Calculated properties

Calculations on Ga6P4SbAs [C222] (on the lattice of In6P4SbAs) with B3LYP yield a computed minimum direct band gap of 0.417 eV. With HSE06, we obtain for pyrochlore In$_2$Si$_2$O$_7$ (biaxially strained by -1% in the (001) plane) a computed band-gap energy of 3.88 eV. With HISS, we obtain for GdPdAl [P-62m] a volume per atom of 20.4 Å^3/atom. With PBEsol+DMFT, we obtain for MnAl12 [Im-3] (-1.5% uniaxial strain along [111]) a maximum long-time d-shell magnetic moment in the paramagnetic phase of 0.231 Bohr magnetons, a max. d-shell μ$_{inst}$ of 1.939 Bohr magnetons and an effective mass enhancement of 1.087. With PET-OMat-S (machine-learned potential), we obtain for Hg$_4$ZnBeS$_2$Se$_4$ [Cm] a volume per atom of 25.4 Å^3/atom. With r2SCAN+D3(BJ), we obtain for InSe [C2/m] (+1% uniaxial strain along [100]) (remark: doubtful: it relaxed to a cell whose proportions differ from the given one's by over 8%) a computed minimum direct band gap of 1.598 eV. As measured, unstrained InSe (hexagonal layered) has a smallest direct gap of 1.4 eV. With r2SCAN+D3(BJ), we obtain for Te$_2$AsPCl$_2$ [Cm] an electron band mass of 0.28 m_0. Calculations on Ba4BiO6 [R-3c] with HSE06 yield a stiffness matrix element C33 of 170.1 GPa, a stiffness matrix element C44 of 31.91 GPa, a VRH Poisson's ratio of 0.310, an aggregate compressional wave velocity V$_P$ of 4.194 km s⁻¹, a transverse sound velocity v$_t$ of the polycrystalline aggregate of 2.202 km s⁻¹ and a Debye temperature Θ$_D$ from the average sound velocity of 274.7 K. Calculations on CsHSe [P21/m] with r2SCAN yield an E$_f$ of -0.85 eV per atom. In the lab, CsHSe (Pm-3m) shows a formation enthalpy of -36.7 kcal/mol (298 K). With r2SCAN, we obtain for Ti$_2$TaO$_6$ [P$\bar{3}$1m] (P$\bar{3}$1m ordered phase, 33% dissimilar pairs) a near-Fermi-level density of states (DOS, window half-width ≈ 0.4 eV) of 0.395 states/eV per atom, a DOS spin polarization near E$_F$ of 62.14 %, a maximum spin magnetic moment on a single atom of 0.443 Bohr magnetons and an energy measured from that of the P$\bar{3}$1m ordering with an unlike-pair fraction of 67% of 76.58 meV/atom. Calculations on C4H4GaI3N2 [P-1] (at 4 GPa) with rVV10 yield a volume per atom of 15.9 Å^3/atom. As measured, C4H4GaI3N2 (P-1) at ambient pressure has a volume of 19.56 Å³/atom (123 K, diffraction). Calculations on delafossite AlAgO$_2$ [R$\bar{3}$m] (uniaxial strain ∥ [11$\bar{2}$0]: -1.5%) with WC (remark: doubtful) yield a harmonic mean of the directional hole effective masses of 1.141 m_0. Calculations on YCa$_2$Se$_3$ [P$\bar{3}$m1] (keeping the Ca$_2$YS$_3$ lattice) with MACE-MPA-0 (machine-learned potential) yield a K$_0$ of 93 GPa. Calculations on monoclinic HfO2 [P21/c] (+1.5% shear strain between [010] and [001]) with PBEsol (remark: doubtful) yield a harmonic mean of the directional hole effective masses of 2.625 m_0. With AM05, we obtain for W$_2$AlNaO$_8$ [P$\bar{3}$m1] (remark: doubtful) a harmonic mean of the directional hole effective masses of 2.411 m_0. With HSE06, we obtain for MnFe2Co4Ni2 [P3m1] a computed band-gap energy of 0.00 eV.